compound & symmetry & system & method & remark & result & lab value \\
\hline
PrMnCo & Ima2, no. 46 & +2.4% biaxial strain parallel to (001) & MACE-MPA-0 (machine-learned potential) & doubtful: it relaxed to a cell whose proportions differ from the given one's by over 8% & volume per atom 18.1 Å³ per atom & - \\
InGaN2 & P-4m2 & - & DFT (PBEsol) & - & shear modulus (VRH average) 73.88 GPa; Young's modulus E in the Hill approximation 191.8 GPa; second-order elastic constant C$_{11}$ 282.2 GPa; second-order elastic constant C$_{12}$ 60.49 GPa; second-order elastic constant C$_{13}$ 130.1 GPa & - \\
GaAl$_{4}$Sb$_{5}$ & R3m, no. 160 & +0.75% biaxial strain parallel to (0001) & DFT (LDA) & - & volume per atom 28.6 Å³ per atom & - \\
bcc elemental iron & - & - & DFT (r2SCAN) & - & second-order elastic constant C$_{12}$ 156.3 GPa; second-order elastic constant C$_{44}$ 99.77 GPa; maximum local spin moment 2.692 μB; ν (Hill average) 0.336; longitudinal wave speed c$_{L}$ in a polycrystal 5.820 km/s; shear sound speed (polycrystalline) 2.891 km/s & C12 134.6 GPa (α, bcc, single crystal, 300 K), C44 116.4 GPa (α, single crystal), ordered moment 2.2 μB (for Fe, neutron scattering), Poisson's ratio 0.293 (bcc), longitudinal speed of sound 5.85 km/s (293 K, isotropic solid), transverse speed of sound 3200 m/s \\
Cu2AuIn & F-43m & at 4 GPa & SevenNet-l3i5 (machine-learned potential) & - & lowest Γ-point phonon frequency excluding acoustic modes (imaginary reported as negative) 87.25 1/cm & - \\
Ba$_{2}$ZrTiO$_{6}$ & Fm-3m, no. 225 & pressure: 20 GPa & DFT (PBE) & - & mean high-frequency relative permittivity 5.588 & - \\
cobalt monosilicide (CoSi) & Pnma, no. 62 & - & RPBE & - & net spin moment 0.13 μB per atom & - \\
TaNbW2Si8 & Cmm2 & Cmm2 order with 50% unlike pairs & DFT (PBE) & - & DOS within ~0.4 eV of E$_{F}$ 0.246 states/eV per atom & - \\